With LDA, we obtain for As incorporated on the Se sublattice (site 2 of 2) in monoclinic Se₂S [P2₁] (substitution level 1/24) a net spin moment of the cell of 1 μB and a largest spin moment on one atom of 0.613 μB.

Calculations on LiCl [P63/mmc] with PET-OMat-S+D3(BJ) (machine-learned potential) yield a volume of 16 Å³/atom. As measured, LiCl (Fm-3m) has a volume of 17.00 Å³/atom (diffraction).

With LDA, we obtain for Cd incorporated on the Pd sublattice (site 1 of 4) in tetragonal Ag₂Pd₉Cr [P4/mmm] (substitution level 1/18) (remark: not the ground state) a density of states within about 0.4 eV of the Fermi level of 1.056 states/eV per atom, a spin polarisation near the Fermi level of 20.69 % and a largest spin moment on one atom of 2.681 μB.

Calculations on monoclinic Ge₃Se₄ [C2/m] with PBEsol yield a shortest distance between two atoms of 2.591 Å.

Calculations on the (100) surface of Cs3AuGe4 [Pmmn] (17.8 Å film) with r2SCAN+D3(BJ) yield an ionization energy of 2.5 eV.

With PBEsol, we obtain for a neutral Hf vacancy (next to 3 C and 3 N) in triclinic Hf₆C₃N₂O [P1̄] (supercell of 36 atoms) a density of states within about 0.4 eV of the Fermi level of 0.208 states/eV per atom.

Calculations on a (112̄0)-oriented trigonal TiHfN surface [P3m1] (12.4-Å-thick slab) with PBEsol yield a work function of 3.2 eV.

Calculations on Ca2CuNiSi4 [Imm2] with HSE06 yield a calculated band gap of 0.0 eV.

Calculations on Zr5Rh4Cu [P4/mmm] with AM05 yield a density of states within about 0.2 eV of the Fermi level of 0.911 states/eV per atom.

With HISS, we obtain for a (100)-oriented tetragonal NiCo₂B surface [I4̄] (8.4-Å-thick slab) (remark: doubtful: it includes the strain energy of another functional's geometry) a surface energy of 1.9 J/m2.

Calculations on a (010)-oriented orthorhombic Al₄Ni₂ScCa surface [Amm2] (6.0-Å-thick slab) with HISS (remark: doubtful: it includes the strain energy of another functional's geometry) yield a surface energy of 1.6 J/m2.

Calculations on As substituting for Ge (site 1 of 3) in SnGe3Si10 [Cm] (1 in 6) with HSE06 yield a calculated widest gap near the Fermi level of 0.647 eV and a calculated gap between filled and empty levels of 0.000 eV.

With PBEsol, we obtain for Ga4AlP3As2 [R3m] a lowest optical phonon at the zone centre (negative if imaginary) of 46.22 cm⁻¹.

Calculations on monoclinic TiAl₂SrO₆ [C2/c] with TM (remark: doubtful) yield a mean electron mass of 0.66 m_e.

Calculations on tetragonal PdNiSi₂ [P4mm] with PBEsol+DMFT yield a calculated band gap of 0.0 eV.

Calculations on a neutral Al-on-Cu antisite defect (site 3 of 3) in tetragonal AlZn₃Cu₄Ca₂ [P4̄m2] (pure-element reservoirs, 30-atom supercell) with HSE06 (remark: doubtful: it includes the strain energy of another functional's geometry) yield a defect formation energy of 0.2 eV.